VMnTe2 [#166] / r2SCAN+rVV10 / cell volume per atom: 23.7 Å^3/atom
Al2BeSe4 [#227] / DFT (r2SCAN) / high-frequency dielectric constant ε_∞: 6.77
PdRb2 [#225] / r2SCAN+rVV10 / formation enthalpy: 0.15 eV per atom
RuCoS4 [#14] / DFT (r2SCAN) / formation enthalpy: -0.57 eV per atom
EuBa2S7 [#5] / DFT (r2SCAN) (remark: the magnetic order is undecided) / magnetic moment per atom: 0.70 μB/atom
barium zincate (BaZnO2) [#152] / DFT (r2SCAN) (remark: without LO-TO splitting) / top zone-centre optical mode: 628 cm⁻¹
tin monosulfide (SnS) [#62] / vdW-DF-cx / calculated bandgap: 0.65 eV [observed: band gap = 1.09 eV (300 K, indirect)]
CdHgS2 [#15] / r2SCAN+rVV10 (remark: without LO-TO splitting) / top zone-centre optical mode: 359 cm⁻¹
BaGeN2 [Cmce] / r2SCAN with independent particles and HSE06's gap, where absorption reaches 1 per μm (remark: 0.43 eV above the gap) / photon energy at which the absorption coefficient reaches 1 μm⁻¹: 3.84 eV
LuScSb [P4/nmm] / r2SCAN+rVV10 / highest Drude plasma frequency along any direction: 3.63 eV / plasma frequency anisotropy ω_p,mid/ω_p,min: 2.0
AcRu2As2 [I4/mmm] / DFT (r2SCAN) / formation enthalpy: -0.84 eV per atom
platinum digermanide (PtGe2) [#225] / DFT (PBEsol) / density ρ: 10.47 g/cm^3 / density of states at the Fermi energy: 0.41 per eV per atom
SmOBr [P4/nmm] / hybrid DFT (HSE06) (remark: 4f levels left out) / calculated smallest direct band-gap energy E_g,dir: 5.59 eV
sodium hexafluorobismuthate (NaBiF6) [#148] / r2SCAN+rVV10 / minimum optical phonon frequency at q = 0: 99 cm⁻¹ / ω_max(Γ) with LO–TO splitting: 603 cm⁻¹
tin(II) bromide iodide (SnIBr) [#62] / r2SCAN, averaged at 300 K / mean hole effective mass m_h*: 0.87 m0
Y2VO8P [#119] / Boltzmann equation in r2SCAN / r2SCAN BTE lattice thermal conductivity at 300 K, averaged over x, y and z: 9.12 W/m·K
RbHf2N3 [I4/mmm] / hybrid DFT (HSE06) / cell volume per atom: 15.6 Å^3/atom
AuNaTe2 [#127] / DFT (r2SCAN) / high-frequency dielectric constant ε_∞: 12.09
PtK2RbGe4 [#59], wavelength: 633, thickness: 10 / r2SCAN+rVV10, from the optical spectrum / Drude plasma frequency: 3.13 eV
HgI2 [I-42d] / DD-RSH-CAM with spin-orbit coupling / calculated bandgap: 2.72 eV [observed: HgI2 (P42/nmc): band gap = 2.13 eV]
CsCl-type BePd / DFT (r2SCAN) / density ρ: 8.55 g/cm^3 / energy relative to competing phases: -42 meV per atom / density of states at the Fermi energy: 0.46 per eV per atom [observed: density = 8.54 g/cm³ (X-ray density)]
PdPb4Se4 [#215] / r2SCAN+rVV10 / calculated bandgap: 0.00 eV
aluminum thiophosphate (AlPS4) [#112] / the Bethe-Salpeter equation (on r2SCAN's bands) / total oscillator strength density of the lowest-lying bright exciton: 0.51 per nm³ / energy of the lowest singlet exciton relative to the lowest triplet: 323.4 meV / first bright exciton's oscillator strength in its most strongly absorbed polarisation: 1.5 per nm³ / Bethe-Salpeter binding energy E_b of the first singlet exciton: 1.202 eV / first bright exciton energy above S_1: 629 meV
TaO2I [#8] / derived from perturbation theory for the dielectric response (r2SCAN) / largest principal refractive index: 2.57 / largest principal value of Z*(Ta): 9.81 e